Simulation summary

compound, symmetry, system, functional, remark, result, expt.
ZrTiTe₃, "P1̄, triclinic", "Se(Te) center (4-fold site), 1 out of 18", DFT (r2SCAN), -, density of states within about 0.4 eV of the Fermi level 0.634 states/eV per atom, -
Ta₄FeP, "P4/mcc, tetragonal", "W(Ta) center, 1 out of 16", r²SCAN+SOC, -, density of states within about 0.4 eV of the Fermi level 0.705 states/eV per atom, -
Sb₄SeTe₅, "Imm2, orthorhombic", "neutral Se(Te) center (site 4 of 5), 30-atom supercell", SCAN, "doubtful: the cells may differ in a second way, such as a distortion that only some of them made, so their differences needn't come from the stated change", density of states within about 0.4 eV of the Fermi level 0.513 states/eV per atom, -
Cs2WClBr5, I4mm, -, HISS, doubtful: it relaxed to a cell whose proportions differ from the given one's by over 8%, density of states within about 0.4 eV of the Fermi level 0.008 states/eV per atom, -
Zr₂Ir₃PtSi₄, "C222, orthorhombic", "Ti(Zr) center, 1 out of 6", hybrid DFT (HSE06), -, density of states within about 0.4 eV of the Fermi level 0.279 states/eV per atom, -
La2GaSi5, Amm2, -, DFT (PBEsol), -, density of states within about 0.4 eV of the Fermi level 0.435 states/eV per atom; highest zone-centre vibration of the computed cell 366.5 cm⁻¹, -
Fe₄Pt, "I4/m, tetragonal", "Zn(Pt) center, 1 out of 5", DFT (r2SCAN), -, density of states within about 0.4 eV of the Fermi level 0.510 states/eV per atom; spin polarisation near the Fermi level -45.11 %; net spin moment of the cell 58.15 μB; largest spin moment on one atom 2.972 μB, -
Ta₃B₂, "P4/mbm, tetragonal", "Ca(Ta) center (12-fold site), 1 out of 18", hybrid DFT (HSE06), -, density of states within about 0.4 eV of the Fermi level 0.268 states/eV per atom, -
PdPtNi4B2, Amm2, -, hybrid DFT (HSE06), doubtful: it relaxed to a cell whose proportions differ from the given one's by over 8%, density of states within about 0.4 eV of the Fermi level 0.337 states/eV per atom; energy of mixing from PtNi2B and PdNi2B in the Cmcm structure -2.042 meV/atom, -
Y4SiSeS2, P2/m, "N substituting for S (site 1 of 2), 25% N", DFT-LDA, -, density of states within about 0.4 eV of the Fermi level 0.323 states/eV per atom, -
FeB-type zirconium monogermanide, -, "Sb(Ge) center, 1 out of 16", DFT (PBEsol), -, density of states within about 0.4 eV of the Fermi level 0.331 states/eV per atom, -
MgTiPd2, Cmmm, -, DFT (PBEsol), -, density of states within about 0.4 eV of the Fermi level 0.765 states/eV per atom; shear modulus (Hill average) 45.57 GPa; Young's modulus (Hill average) 121.7 GPa; Poisson's ratio (Hill average) 0.335; longitudinal speed of sound in a polycrystal 4.875 km/s; transverse speed of sound in a polycrystal 2.430 km/s, -
pentavanadium octasulfide (V₅S₈), "C2/m, monoclinic", -, DFT (PBEsol), -, density of states within about 0.4 eV of the Fermi level 0.662 states/eV per atom; spin polarisation near the Fermi level 18.44 %; largest spin moment on one atom 1.361 μB, "ordered moment 1.5 μB (for V, neutron diffraction)"
monteponite (cadmium(II) oxide), -, "W(Cd) center, 1 out of 16", optB88-vdW, -, density of states within about 0.4 eV of the Fermi level 0.175 states/eV per atom, -
Hf3Pt2PdZnIn2, Cm, "neutral Zn-on-Hf antisite (13-fold site), 27-atom cell", DFT (r2SCAN), doubtful: a label or description may not fit the structure that was computed, density of states within about 0.4 eV of the Fermi level 0.403 states/eV per atom, -
Ti5GeSi2, Ama2, "Mn substituting for Ti (site 4 of 5), 1 in 20", EV93, -, density of states within about 0.4 eV of the Fermi level 0.689 states/eV per atom; spin polarisation near the Fermi level 3.20 %; net spin moment of the cell 3.396 μB; largest spin moment on one atom 3.013 μB, -
WMo₇, "P4/mmm, tetragonal", "neutral V(Mo) center (site 1 of 4), 32-atom supercell", DFT (PBEsol), doubtful, density of states within about 0.4 eV of the Fermi level 0.608 states/eV per atom, -
δ-AuSn, P63/mmc, -, MS-PBEl, -, density of states within about 0.4 eV of the Fermi level 0.315 states/eV per atom, -
Pt₅S₄Se₆, "P3̄m1, trigonal", -, rVV10, -, density of states within about 0.4 eV of the Fermi level 0.257 states/eV per atom, -
WMo₉Ge₄Si₂, "P1, triclinic", "neutral V(Mo) center (site 2 of 8), 32-atom supercell", DFT (r2SCAN), -, density of states within about 0.4 eV of the Fermi level 0.572 states/eV per atom, -
ε-dititanium nitride, -, -, DFT (PBEsol), -, density of states within about 0.4 eV of the Fermi level 0.505 states/eV per atom, -
Pt₄Cu₂Al₉, "P3m1, trigonal", "Ga(Al) center (site 6 of 9), 1 out of 27", hybrid DFT (HSE06), -, density of states within about 0.4 eV of the Fermi level 0.162 states/eV per atom, -
Sr₂FeNiO₆, "Fm3̄m, cubic", -, DFT (r2SCAN), -, density of states within about 0.4 eV of the Fermi level 0.473 states/eV per atom; largest spin moment on one atom 2.899 μB, -
Mg₃In, "P6₃/mmc, hexagonal", -, HISS, -, density of states within about 0.4 eV of the Fermi level 0.368 states/eV per atom, -
Ca₂Pd₃Sb₂, "C2/m, monoclinic", "neutral V(Sb) center, 28-atom supercell", DFT (PBEsol), -, density of states within about 0.4 eV of the Fermi level 0.432 states/eV per atom, -
YHf₂Zn₆, "P6/mmm, hexagonal", "neutral Y(Zn) center, 27-atom supercell", mBEEF, -, density of states within about 0.4 eV of the Fermi level 0.531 states/eV per atom, -
SrCu₂O₃, "Cmmm, orthorhombic", -, DFT (PBEsol), -, density of states within about 0.4 eV of the Fermi level 0.309 states/eV per atom, -
YTi₂Co₃, "P4/mmm, tetragonal", -, DFT (PBEsol), -, density of states within about 0.4 eV of the Fermi level 0.861 states/eV per atom, -
tetragonal Pt₃Al, "P4/mbm, tetragonal", "Rh(Al) center, 1 out of 8", r²SCAN+SOC, -, density of states within about 0.4 eV of the Fermi level 0.750 states/eV per atom, -
Ta₂MoWS₈, "Pmm2, orthorhombic", -, optPBE-vdW, -, density of states within about 0.4 eV of the Fermi level 0.478 states/eV per atom; energy of mixing from TaMoS4 and TaWS4 in the Pmma structure -0.049 meV/atom, -
Ti4SnC2Se, P-6m2, "neutral Se-on-Ti antisite (site 1 of 2), 32-atom cell", vdW-DF2, -, density of states within about 0.4 eV of the Fermi level 0.489 states/eV per atom, -
YPt4GaAl2, R-3m, -, DFT (r2SCAN), -, density of states within about 0.4 eV of the Fermi level 0.233 states/eV per atom, -